First-principles data

Task: estimate the HSE06+D3 result for C2H12F6N6Ti (C2/m) ((001) in-plane biaxial strain of +1.2%).
Answer: volume 10 Å³ per atom

Q: What does PET-OMAD-S (machine-learned potential) give for RuTa8 (I4/mmm)?
A: The volume is 17 Å³ per atom.

Task: estimate the SevenNet-0 (machine-learned potential) result for Ti6Sb2O (C2/m).
Answer: volume 17 Å³ per atom

Q: What does r2SCAN give for Ru2GdSi2 (I4/mmm)?
A: The volume is 17 Å³ per atom.

Task: estimate the PBEsol result for Sn2MgLu (P4/nmm).
Answer: volume 23 Å³ per atom

Task: estimate the PBEsol result for Ta4HfN4 (I4/m).
Answer: volume 12 Å³ per atom

Q: What does MACE-MPA-0 (machine-learned potential) give for IrRuMoO6 (P-3m1) (under 6 GPa pressure)?
A: The volume is 10 Å³ per atom.

Task: estimate the PET-OMAD-S (machine-learned potential) result for Ti2YS4I (P4/mmm) ((001) in-plane biaxial strain of -3%).
Answer: volume 24 Å³ per atom

Q: What does PBEsol give for InScNa2Cl6 (R3) (ε_[1-100] = +1.5%, uniaxial)?
A: The volume is 26 Å³ per atom.

Q: What does HSE06+D3 give for CH4N2S (Pmc21)?
A: The volume is 11 Å³ per atom.

Q: What does SevenNet-0 (machine-learned potential) give for NiCrHf2 (P4/mmm)?
A: The volume is 16 Å³ per atom.

Q: What does PET-OMat-S (machine-learned potential) give for ordered InP0.2Sb0.8 (R3m)?
A: The volume is 34 Å³ per atom.

Task: estimate the LDA result for MnLiNa2H6 (P-3m1).
Answer: volume 10 Å³ per atom

Task: estimate the r2SCAN result for epsilon-Ti2N (P42/mnm) (ε_[001] = -1.5%, uniaxial).
Answer: volume 12 Å³ per atom
As measured, unstrained Ti2N (P42/mnm) has a volume of 12.37 Å³/atom (diffraction).

Task: estimate the HSE06 result for NiAs-type NbS (under 5 GPa pressure).
Answer: volume 15 Å³ per atom
Experimentally, NbS (P63/mmc) at ambient pressure has a volume of 15.42 Å³/atom (diffraction).

Q: What does PBEsol give for Ni8CoFe3 (Cmmm)?
A: The volume is 11 Å³ per atom.